Crystal & Space group & observed & Method & Mean atomic volume [Å^3/atom] \\
\hline
LiAl2 & P4/nmm, #129 & - & GGA-PBEsol & 17.9 \\
SrBi2O(BO3)2 & P63, #173 & - & r²SCAN & 13.6 \\
CaYRh4 & F-43m, #216 & - & GGA-PBE & 17.9 \\
Pt2IrO6 & C2/m, #12 & - & r²SCAN & 11.2 \\
BeAs2 & I41/amd, #141 & - & r²SCAN & 18.8 \\
CdZrTeO6 & P312, #149 & - & r²SCAN & 13.2 \\
CaBe2Sb2 & P-3m1 & - & r2SCAN+rVV10 & 21.9 \\
CAS2 & P-3c1, #165 & CaAl2Si2O8 (P-1): volume = 12.87 Å³/atom (diffraction) & PBE0 & 12.9 \\
SrCaN & R3m, #160 & - & r²SCAN & 26.7 \\
La5Ru3Al2 & I213, #199 & - & r²SCAN & 24.6 \\
HfGeTe & P4/nmm & volume = 21.22 Å³/atom (diffraction) & r²SCAN & 21.5 \\
KBeP & P4/nmm, #129 & - & HSE & 19.9 \\